MgZn<sub>2</sub>Te<sub>3</sub> (space group P3m1, no. 156), Sb<sub>Mg</sub> defect, 1 in 4 | r2SCAN | lattice parameter a 4.404 angstrom | length of lattice vector c 11.09 angstrom | average nearest-neighbor distance at the 4-coordinate dopant site 3.065 angstrom | ΔV/V (per-atom volumes) 2.744 %
calcite-type CoCO<sub>3</sub> | PBE | lattice parameter a 4.688 angstrom | length of lattice vector c 15.02 angstrom; vs measured: a = 4.662, c = 14.963 Å (diffraction)
MgCd<sub>3</sub>HgTe<sub>5</sub> (space group Imm2, no. 44) | PBE | lattice parameter a 4.682 angstrom | lattice constant b 4.682 angstrom | length of lattice vector c 32.84 angstrom | crystallographic density D<sub>x</sub> 5.536 g/cm³ | average distance from each atom to its closest neighbor 2.853 angstrom | shortest nearest-neighbor distance 2.824 angstrom
CdSnSi<sub>2</sub>O<sub>7</sub> (space group C2, no. 5), In<sub>Si</sub> defect, 1 in 6 | PBEsol | lattice parameter a 6.798 angstrom | lattice constant b 8.660 angstrom | length of lattice vector c 4.776 angstrom | average nearest-neighbor distance at the 4-coordinate dopant site 2.030 angstrom | ΔV/V (per-atom volumes) 3.775 %
Hf<sub>3</sub>S<sub>2</sub>Se<sub>2</sub>Te<sub>2</sub>, sheet | PBEsol | lattice parameter a 3.705 angstrom | lattice constant b 19.33 angstrom | z<sub>max</sub> − z<sub>min</sub> of the atomic positions 3.859 angstrom
LaLuF6 (space group P2/m) | r2SCAN | lattice parameter a 4.482 angstrom | lattice constant b 4.029 angstrom | length of lattice vector c 6.987 angstrom
SnMoS<sub>4</sub> (space group Pmmn, no. 59) | PBE+D3(BJ) | lattice parameter a 3.344 angstrom | lattice constant b 11.52 angstrom | length of lattice vector c 6.216 angstrom | crystallographic density D<sub>x</sub> 4.756 g/cm³ | average distance from each atom to its closest neighbor 2.446 angstrom | mean layer spacing 5.760 angstrom
Cd<sub>3</sub>Hg<sub>2</sub>Zn<sub>2</sub>Te<sub>7</sub> (space group R3m, no. 160) | PBE | lattice parameter a 4.600 angstrom | length of lattice vector c 79.03 angstrom
hcp Cd | PBEsol | lattice parameter a 2.939 angstrom | length of lattice vector c 5.660 angstrom | crystallographic density D<sub>x</sub> 8.816 g/cm³ | average distance from each atom to its closest neighbor 2.939 angstrom | shortest nearest-neighbor distance 2.939 angstrom; vs measured: a = 2.979, c = 5.616 Å (hcp, 293 K), density = 8650 kg/m³ (hcp, 293 K)
B<sub>3</sub>BiAsSb (space group P3m1, no. 156), Se<sub>As</sub> defect, 1 in 4 | PBEsol | lattice parameter a 3.679 angstrom | length of lattice vector c 8.906 angstrom | average nearest-neighbor distance at the 4-coordinate dopant site 2.263 angstrom | ΔV/V (per-atom volumes) 1.022 %
GeSi<sub>4</sub> (space group R-3m, no. 166), Mg<sub>Si</sub> defect (site 4 of 4), 12.5% Mg | PBEsol | lattice parameter a 3.828 angstrom | length of lattice vector c 51.18 angstrom | average nearest-neighbor distance at the 4-coordinate dopant site 2.700 angstrom | ΔV/V (per-atom volumes) 5.473 %
ZrSnS<sub>2</sub>Se<sub>2</sub> (space group Pm, no. 6) | r²SCAN+D3(BJ) | lattice parameter a 6.079 angstrom | lattice constant b 3.729 angstrom | length of lattice vector c 6.541 angstrom | crystallographic density D<sub>x</sub> 4.839 g/cm³ | average distance from each atom to its closest neighbor 2.591 angstrom | lattice angle β of the conventional cell 91.37 degrees
HfSn3S8 (space group Cm), Bi substituting for Sn (site 3 of 3), 1 in 6 | r²SCAN+D3(BJ) | lattice parameter a 24.63 angstrom | lattice constant b 3.672 angstrom | length of lattice vector c 6.412 angstrom | average nearest-neighbor distance at the 6-coordinate dopant site 2.693 angstrom | ΔV/V (per-atom volumes) 1.540 %
orthorhombic Ca<sub>2</sub>Sn | PBE | lattice parameter a 7.811 angstrom | lattice constant b 5.128 angstrom | length of lattice vector c 9.602 angstrom; vs measured: a = 7.975, b = 5.044 Å (experimental column, on the paper's own axes)
CoV<sub>2</sub>O<sub>6</sub> (space group C2/m, no. 12) | PBEsol | lattice parameter a 9.827 angstrom | lattice constant b 3.260 angstrom | length of lattice vector c 6.963 angstrom; vs measured: a = 9.254, b = 3.505, c = 6.621 Å (295 K, powder XRD, on the paper's own axes)
monoclinic Y<sub>2</sub>O<sub>3</sub> (space group C2/m, no. 12) | PBEsol | lattice parameter a 13.83 angstrom | lattice constant b 3.471 angstrom | length of lattice vector c 8.558 angstrom | crystallographic density D<sub>x</sub> 5.563 g/cm³ | average distance from each atom to its closest neighbor 2.221 angstrom | lattice angle β of the conventional cell 100.2 degrees; vs measured: a = 13.892, b = 3.494, c = 8.614 Å (synchrotron powder XRD, on the paper's own axes), density = 5.41 g/cm³ (monoclinic, theoretical (X-ray) density)